Simulation summary

When scheelite-type WBaO₄ (space group #88) is calculated with HSE06, the calculated least direct gap is 6.39 eV.
When AlPt₂Ca (space group #166) is calculated with r²SCAN, the density is 9.46 g/cm³, the cohesive energy is 5.24 eV/atom and the states at Fermi level is 0.34 per eV per atom.
We ran r2SCAN+rVV10 on TiBa₂S₄ (space group #62) and found that its volume is 27 Å³ per atom. In experiments on TiBa2S4 (Pnma), the volume is 27.27 Å³/atom (diffraction).
We ran GGA-PBE on CuPtSc₂ (space group #225) and found that its calculated band gap is 0.0 eV.
When VCaO₂ (space group #166) is calculated with r2SCAN+U, the volume is 12 Å³ per atom.
When CoLi₂Ge (space group #216) is calculated with r²SCAN, the formation energy is -0.2 eV per atom.
We ran r²SCAN on TiLu₂O₅ (space group #12) and found that its volume is 12 Å³ per atom.
When PdCl2 (space group C2/m) is calculated with r2SCAN+rVV10, the density is 4.34 g/cm³ and the cohesive energy is 3.03 eV/atom. In the lab, PdCl2 (phase not stated) shows a density of 4 g/cm³ (291 K) and a cohesive energy of 2.83 eV per atom (heats of formation).